Calculated properties

formula, symmetry, functional, remark, formation energy [eV per atom], lab value
Ga6P3SbAs2, No. 8, MS-PBEl, -, -0.30, -
Ca4Te3O, No. 221, hybrid DFT (HSE06), doubtful: it includes the strain energy of another functional's geometry, -1.70, -
Sc2InAl2N5, No. 12, PET-OMAD-S (machine-learned potential), -, -1.25, -
Cd3Hg5S6Se2, No. 156, DFT (PBEsol), -, -0.35, -
FrLiHgTeSe, No. 20, DFT (r2SCAN), -, -0.96, -
ScInAl2N4, No. 12, PET-OMat-S+D3(BJ) (machine-learned potential), -, -1.10, -
Ga3SbNAs3, No. 38, DFT (PBEsol), -, 0.06, -
ZrCuPdAl, F-43m, DFT (r2SCAN), -, -0.63, -
MgNb2O6, No. 14, r2SCAN+D3(BJ), doubtful: it includes the strain energy of another functional's geometry, -2.92, "MgNb2O6 (Pbcn): formation enthalpy -2576 kJ/mol (powder, DSC heat of reaction of MgO with Nb2O5)"
SrCl4, P-1, DFT (r2SCAN), -, -1.70, -
BaSrZnSi, No. 160, hybrid DFT (HSE06), doubtful: it includes the strain energy of another functional's geometry, -0.34, -
Mg3ZnAl3Ge2, No. 189, hybrid DFT (HSE06), doubtful: it includes the strain energy of another functional's geometry, -0.11, -
MgZn3Se3Te, No. 156, DFT (r2SCAN), -, -0.90, -
TaW3CN3, No. 25, DFT (PBEsol), -, -0.58, -
Cs3K2AgSb2, R-3m, r2SCAN+SOC, -, -0.56, -
Ti2Co, No. 140, DFT (r2SCAN), -, -0.20, -
Nb3Cu2AuZn6, No. 65, DFT (PBEsol), -, -0.12, -
NaScSeTe, No. 24, DFT (PBEsol), -, -1.14, -
Hf2Nb2N3, Imm2, DFT (PBEsol), -, -1.40, -
Ba2AlTaO6, P4/mmm, MACE-MPA-0 (machine-learned potential), -, -3.07, -
Ba2Sc2P2N, No. 139, DFT (LDA), doubtful: it includes the strain energy of another functional's geometry, -1.47, -
RbLiZnO2, No. 156, DFT (PBEsol), -, -1.50, -
HfPtSi, F-43m, SCAN+rVV10, -, -1.27, -
AuCu6Si, P-6m2, hybrid DFT (HSE06), doubtful: it includes the strain energy of another functional's geometry, -0.04, -